{"compound": "WMoSe₄", "space_group": "P-6m2", "system": "neutral Se-on-W antisite (Se(W)), pure-element reservoirs, 24-atom supercell", "method": "LDA", "E_form [eV]": 4.92}
{"compound": "C11b Hf₂Cu", "system": "(100) surface plane, 6.3 Å thick film", "method": "PBEsol", "work function [eV]": 3.55}
{"compound": "Sn₃Si₁₁C₂", "space_group": "Cm", "method": "PBEsol", "electronic DOS in a window of about ±0.4 eV centered on the Fermi energy [states/eV per atom]": 0.201}
{"compound": "C40 VSi₂", "method": "PET-OMat-S (machine-learned potential)", "cell volume per atom [Å3/atom]": 12.8, "experimental value": "volume = 12.82 Å³/atom (diffraction)"}